First-principles data

We ran GGA-PBEsol on orthorhombic Co4Pd3 (space group Immm, orthorhombic) and found that its lattice parameter a is 2.622 Å, its unit-cell parameter b is 3.518 Å, its c-axis lattice parameter is 18.80 Å, its density is 10.63 g/cc, its ⟨dNN⟩ is 2.443 Å and its minimum atomic pair distance r_min is 2.350 Å.
We ran r2SCAN meta-GGA on monoclinic ordered ZnSe0.2Te0.8 (space group Cm, monoclinic) and found that its lattice parameter a is 14.12 Å, its unit-cell parameter b is 4.267 Å and its c-axis lattice parameter is 10.43 Å.
We ran r2SCAN meta-GGA on Sb on the Te site (Sb(Te)) in stannite Cu2HgSiTe4 (1 in every 16 substituted) and found that its lattice parameter a is 6.132 Å, its c-axis lattice parameter is 11.90 Å, its average distance from the impurity site to the 4 nearest atoms is 2.591 Å and its atomic volume change ΔΩ/Ω0 is -0.137 %.
In the lab, Er2O2Se (P-3m1) shows a = 3.792, c = 6.743 Å (diffraction). We ran GGA-PBEsol on trigonal erbium oxyselenide (space group P-3m1, trigonal) and found that its lattice parameter a is 3.742 Å, its c-axis lattice parameter is 6.813 Å, its density is 8.954 g/cc, its ⟨dNN⟩ is 2.372 Å and its minimum atomic pair distance r_min is 2.229 Å.
We ran r2SCAN meta-GGA on Ag substituting for Sb in famatinite Cu3SbS4 (space group I-42m) (1 in 4) and found that its lattice parameter a is 5.355 Å, its c-axis lattice parameter is 10.69 Å, its average distance from the impurity site to the 4 nearest atoms is 2.443 Å and its atomic volume change ΔΩ/Ω0 is -1.063 %.
We ran GGA-PBEsol on Ge8SSe6Te (space group P1) and found that its lattice parameter a is 3.932 Å, its unit-cell parameter b is 6.972 Å and its c-axis lattice parameter is 13.58 Å.
We ran r2SCAN meta-GGA on triclinic Zr3Nb5C4N4 (space group P1, triclinic) and found that its lattice parameter a is 3.116 Å, its unit-cell parameter b is 6.264 Å and its c-axis lattice parameter is 9.943 Å.
When Mg2In7 (space group P-31m) is calculated with r2SCAN meta-GGA, the lattice parameter a is 6.011 Å, the c-axis lattice parameter is 7.201 Å, the density is 6.281 g/cc, the ⟨dNN⟩ is 3.108 Å and the minimum atomic pair distance r_min is 3.106 Å.
When rhombohedral Sc2AsS (space group R-3m, rhombohedral) is calculated with r2SCAN meta-GGA, the lattice parameter a is 3.785 Å, the c-axis lattice parameter is 18.50 Å, the density is 4.273 g/cc, the ⟨dNN⟩ is 2.672 Å and the minimum atomic pair distance r_min is 2.669 Å.
We ran r2SCAN meta-GGA on Cu on the Zn site (Cu(Zn)) (next to 2 Se and 2 Te) in triclinic ordered Hg0.5Zn0.5Se0.5Te0.5 (space group P1, triclinic) (1 in every 8 substituted) and found that its lattice parameter a is 4.308 Å, its unit-cell parameter b is 7.462 Å, its c-axis lattice parameter is 7.516 Å, its average distance from the impurity site to the 4 nearest atoms is 2.483 Å and its atomic volume change ΔΩ/Ω0 is -0.937 %.
When Hf substituting for Ta (site 1 of 2) in 1T'-TaTe2 (space group C2/m) (1 in 9) is calculated with r2SCAN+D3(BJ), the lattice parameter a is 14.87 Å, the unit-cell parameter b is 3.675 Å, the c-axis lattice parameter is 9.453 Å, the average distance from the impurity site to the 6 nearest atoms is 2.873 Å and the atomic volume change ΔΩ/Ω0 is 1.244 %.
When triclinic Ge6SSe3Te2 (space group P1, triclinic) is calculated with GGA-PBEsol, the lattice parameter a is 4.001 Å, the unit-cell parameter b is 7.994 Å and the c-axis lattice parameter is 9.018 Å.
When hexagonal TaRh3 (space group P63/mmc, hexagonal) is calculated with r2SCAN meta-GGA, the lattice parameter a is 5.498 Å, the c-axis lattice parameter is 4.409 Å, the density is 14.09 g/cc, the ⟨dNN⟩ is 2.710 Å and the minimum atomic pair distance r_min is 2.704 Å.
We ran r2SCAN meta-GGA on tetragonal Rh2AgCu3 (space group P4/mmm, tetragonal) and found that its lattice parameter a is 2.726 Å, its c-axis lattice parameter is 10.76 Å, its density is 10.47 g/cc, its ⟨dNN⟩ is 2.613 Å and its average nearest-neighbor distance around Rh (CN = 12) is 2.637 Å.
When a (100) surface slab of ScRhPtIn (thickness: approx. 11 Å) is calculated with GGA-PBEsol, the lattice parameter a is 4.267 Å, the unit-cell parameter b is 7.245 Å, the ⟨dNN⟩ is 2.712 Å and the thickness t measured between outermost atomic centres is 9.169 Å.
Measurements on TlI3 (Pnma) find a = 10.599, b = 6.419, c = 9.436 Å (diffraction cell quoted from ICSD 61349, on the paper's own axes). We ran HSE06 hybrid DFT on orthorhombic thallium triiodide (space group Pnma, orthorhombic) and found that its lattice parameter a is 10.63 Å, its unit-cell parameter b is 6.572 Å, its c-axis lattice parameter is 9.915 Å, its density is 5.609 g/cc, its ⟨dNN⟩ is 3.079 Å and its minimum atomic pair distance r_min is 2.824 Å.
We ran r2SCAN meta-GGA on tetragonal Ru2Rh2NiAl5 (space group P4mm, tetragonal) and found that its lattice parameter a is 2.978 Å, its c-axis lattice parameter is 14.60 Å, its density is 7.713 g/cc, its ⟨dNN⟩ is 2.543 Å and its minimum atomic pair distance r_min is 2.510 Å.
We ran r2SCAN+D3(BJ) on P on the Se site (P(Se)) in tetragonal Ta2Se (space group P4/nmm, tetragonal) (1 in every 8 substituted) and found that its lattice parameter a is 3.359 Å, its c-axis lattice parameter is 9.798 Å, its average distance from the impurity site to the 5 nearest atoms is 2.566 Å and its atomic volume change ΔΩ/Ω0 is -1.706 %.
When Bi on the Sb site (Bi(Sb)) (next to 4 In) in rhombohedral ordered In0.8Al0.2As0.6Sb0.4 (space group R3m, rhombohedral) (1 in every 8 substituted) is calculated with r2SCAN meta-GGA, the lattice parameter a is 4.389 Å, the c-axis lattice parameter is 54.09 Å, the average distance from the impurity site to the 4 nearest atoms is 2.833 Å and the atomic volume change ΔΩ/Ω0 is 0.464 %.
When vanadium on the Ta site in tetragonal TiTaW6 (space group P4/mmm, tetragonal) (1 in every 4 substituted) is calculated with r2SCAN meta-GGA, the lattice parameter a is 4.479 Å, the c-axis lattice parameter is 6.338 Å, the average distance from the impurity site to the 8 nearest atoms is 2.715 Å and the atomic volume change ΔΩ/Ω0 is -0.849 %.
We ran r2SCAN meta-GGA on Si on the Al site (Si(Al)) (site 4 of 4) in trigonal Al2BP2As (space group P3m1, trigonal) (1 in every 16 substituted) and found that its lattice parameter a is 3.703 Å, its c-axis lattice parameter is 18.45 Å, its average distance from the impurity site to the 4 nearest atoms is 2.306 Å and its atomic volume change ΔΩ/Ω0 is -0.597 %.
When La3ZnIn2 (space group P4/mmm) is calculated with r2SCAN meta-GGA, the lattice parameter a is 3.834 Å, the c-axis lattice parameter is 12.02 Å, the density is 6.687 g/cc, the ⟨dNN⟩ is 3.340 Å and the minimum atomic pair distance r_min is 3.246 Å.
When Au on the Pd site (Au(Pd)) in monoclinic MgRh2PdB (space group P2/m, monoclinic) (1 in every 6 substituted) is calculated with r2SCAN meta-GGA, the lattice parameter a is 4.086 Å, the unit-cell parameter b is 4.086 Å, the c-axis lattice parameter is 4.142 Å, the average distance from the impurity site to the 2 nearest atoms is 2.134 Å and the atomic volume change ΔΩ/Ω0 is 0.583 %.
When Cd4S3Se (space group Pm) is calculated with HSE06 hybrid DFT, the lattice parameter a is 6.853 Å, the unit-cell parameter b is 4.212 Å and the c-axis lattice parameter is 7.299 Å.